normal spinel Zn2SnO4 (Fd-3m): calculated and measured properties

Lattice constant a: calculated: PBE 8.756 Å | lab: 8.665 Å (spinel)
Bulk modulus: calculated: rigid-ion Morse (force field) 158.5 GPa; PBE 149.6 GPa; r2SCAN 174.2 GPa; MACE-MPA-0 (machine-learned potential) 152.6 GPa; r2SCAN+D3(BJ)-ATM 177.5 GPa | lab: 150 GPa (inverse cubic spinel, 300 K, high-pressure synchrotron powder XRD)
Density: calculated: PBE 6.203 g/cm³ | lab: 6.393 g/cm³ (spinel, X-ray density)
Electron mass: calculated: PBE 0.164 m_e | lab: 0.23 m_e